First-principles data

cubic WFe4Pt (space group F-43m, No. 216) by DFT (r2SCAN) (remark: metallic, and in good metals electrons carry most of the heat) => bulk over shear modulus 2.04, longitudinal sound speed 5.07 km/s, transverse sound speed 2.76 km/s, mean sound speed 3.08 km/s, Debye temperature 393 K, minimum lattice thermal conductivity 1.1 W/(m K)
tetragonal AgCu2SbTe4 (space group I-42m, No. 121) by r2SCAN+rVV10 => sunlight absorbed by an opaque piece 62 %, daylight through a 10 nm film 33 %, width of hyperbolic range 0.00 eV, mean interband ε2 from 800 to 2500 nm 16
triclinic C22H38N2O6S2 (space group P-1, No. 2) by r2SCAN+rVV10 => quadrupole coupling size (S) 1.28 MHz, highest NQR line (S) 0.689 MHz
tetragonal Mg2Rh5InSi2 (space group P4/mbm, No. 127) by DFT (r2SCAN) => field gradient Vzz (Mg) 0.64 ×10²¹ V/m², field gradient's asymmetry (Mg) 0.89, quadrupole coupling size (Mg) 3.09 MHz, highest NQR line (Mg) 0.832 MHz, field gradient Vzz (In) 3.36 ×10²¹ V/m², field gradient's asymmetry (In) 0.00
rhombohedral Mn3PtTe8 (space group R-3m, No. 166) by r2SCAN+rVV10 => calculated band gap 0.00 eV
rhombohedral K2VTe3O12 (space group R-3m, No. 166) by hybrid DFT (HSE06) => calculated least direct gap 2.67 eV, calculated band gap with spin-orbit coupling 2.64 eV
tetragonal ScZr12Zn3 (space group P4/mmm, No. 123) by DFT (r2SCAN) => formation energy -0.07 eV per atom
monoclinic Ce4CS3 (space group P2/c, No. 13) by DFT (r2SCAN) => band centre from the Fermi level (filled shells, S 3p) -4.45 eV
Co(BC4N4)2·2H2O (space group C2) by r2SCAN+rVV10 shifted to the HSE06 gap => onset of direct absorption at 1 per μm 6.04 eV, calculated onset above band gap 1.49 eV, onset of direct absorption at 10 per μm 6.83 eV, direct absorption at 589 nm 0.00 per μm, efficiency of an ideal solar cell 0.5 μm thick by direct absorption 0.0 %
hexagonal LiCu2Sn (space group P6_3/mmc, No. 194), 119Sn Mössbauer resonance by DFT (r2SCAN) => isomer shift against CaSnO3 or SnO2 (Sn) 1.55 mm/s, quadrupole splitting (Sn) 1.03 mm/s, field gradient Vzz (Sn) -12.4 ×10²¹ V/m², field gradient's asymmetry (Sn) 0.00
tetragonal Ti2Ir2Au (space group P4/mbm, No. 127) by DFT (r2SCAN) => bulk modulus 209 GPa
monoclinic RbCrReO6 (space group C2, No. 5) by r2SCAN+U => calculated band gap 1.18 eV
MoFe2Pt (space group I-4m2) by DFT (r2SCAN) => permittivity at 633 nm (ε1) 10, permittivity at 633 nm (ε2) 32
BaPd4Bi2 (space group I4/mcm) by DFT (r2SCAN) => electrons per atom (filled shells, Bi 6p) 3.5, band centre from the Fermi level (filled shells, Bi 6p) -3.37 eV
tetragonal Li2Mg2NiIrSn2 (space group P-4m2, No. 115) by DFT (r2SCAN) => electrons per atom (filled shells, Sn 5p) 3.6, band centre from the Fermi level (filled shells, Sn 5p) -3.30 eV
MgNiIrSn (space group F-43m) by DFT (r2SCAN) => electrons per atom (filled shells, Sn 5p) 3.2, band centre from the Fermi level (filled shells, Sn 5p) -4.55 eV
monoclinic TiCu8Zn2 (space group C2/m, No. 12) by DFT (r2SCAN) => resistivity times mean free path along worst axis 20.5 ×10⁻¹⁶ Ω m²
stannite Cu2ZnGeSe4 (space group I-42m) by DFT (r2SCAN) => bulk over shear modulus 2.26, longitudinal sound speed 4.42 km/s, transverse sound speed 2.33 km/s, mean sound speed 2.61 km/s, Debye temperature 278 K, minimum lattice thermal conductivity 0.65 W/(m K); vs expt.: Debye temperature 260 K (polycrystal, from elastic constants, from ultrasonic pulse-echo speeds of sound)
Zn2NiIrO6 (space group P21/c) by r2SCAN+U => volume 10.1 Å³ per atom
Ta2SiTe4 (space group P21/c) by r2SCAN+rVV10 shifted to the HSE06 gap => calculated onset above band gap 0.35 eV, onset of direct absorption at 10 per μm 0.74 eV, direct absorption at 589 nm 26 per μm, efficiency of an ideal solar cell 0.5 μm thick by direct absorption 3.9 %
orthorhombic CsAgBr2 (space group Cmcm, No. 63) by hybrid DFT (HSE06) => calculated least direct gap 3.79 eV, calculated band gap with spin-orbit coupling 3.29 eV
orthorhombic CaMgPtSn (space group Amm2, No. 38) by DFT (r2SCAN) => elastic constant (C44) 30.9 GPa, elastic constant (C55) 31.0 GPa, elastic constant (C66) 58.5 GPa
cubic LaYbZn2 (space group Fm-3m, No. 225) by DFT (r2SCAN) => unscreened plasma energy of free electrons 3.94 eV, lowest plasmon 10.73 eV, plasmonic quality −ε1/ε2 at 633 nm 0.09, sunlight absorbed by an opaque piece 37 %, daylight through a 10 nm film 23 %, mean interband ε2 from 800 to 2500 nm 37
tetragonal TiNbMoPd (space group P4mm, No. 99) by DFT (r2SCAN) => volume 16.2 Å³ per atom